| Crystal | Space group | System | Theory | Remark | Calculated band gap [eV] | measured |
|---|---|---|---|---|---|---|
| monoclinic yttrium scandium gallium nitride YSc₃Ga₂N₆ | P2/m | - | DFT-HSE06 | - | 1.62 | - |
| trigonal Pt2 S2 Te4 Zr1 | P3m1 | at p = 0.5 GPa | DFT-HSE06 | - | 0.00 | - |
| trigonal As2 F2 Hf1 O6 | P3̄m1 | - | RS-DDH | - | 7.76 | - |
| trigonal Ca2 S5 Se1 Zn4 | P3m1 | - | GW (G0W0@r2SCAN) | - | 2.77 | - |
| orthorhombic tantalum niobium germanide TaNbGe | Fmmm | at the lattice parameters of TaNbSi | HISS+SOC | - | 0.00 | - |
| Sr4AsBiO | I4mm | on the lattice of Sr4PBiO | DFT (LDA) | - | 1.03 | - |
| trigonal ordered GaTe₀.₂₅S₀.₇₅ | P3m1 | -2.25% biaxial strain parallel to (0001) | vdW-DF2 | - | 0.00 | - |
| tetragonal barium cadmium telluride Ba₄CdTe₅ | I4/mmm | - | DD-RSH-CAM | - | 1.65 | - |
| rhombohedral scandium indium sulfide ScInS₂ | R3m | - | DFT-HSE06 | - | 0.88 | - |
| rhombohedral S1 Te1 W1 | R3m | +2% biaxial (0001) strain at constant perpendicular cell length | HISS | - | 0.67 | - |
| monoclinic gallium aluminum oxide Ga₂Al₃O₈ | C2/m | -1% biaxial strain parallel to (010) | DFT (LDA) | - | 0.00 | - |
| cubic nickel antimonide Ni₃Sb | Pm3̄m | - | HISS | - | 0.00 | - |
| cubic As1 Cu3 S4 | P4̄3m | [110] axis strained uniaxially by +2% | DFT-HSE06 | doubtful | 0.36 | unstrained As1 Cu3 S4 (Pmn21): band gap = 1.24 eV |
| wurtzite ZnO | P63mc | -1% biaxial strain in the (10-10) plane | DFT-r2SCAN | - | 1.24 | unstrained ZnO (wurtzite, P63mc): band gap = 3.4 eV (300 K) |
| orthorhombic Se1 Sr3 Te2 | Immm | - | DFT-PBEsol | - | 1.59 | - |
| monoclinic Al2 As3 B2 N1 | C2 | - | HISS | - | 0.95 | - |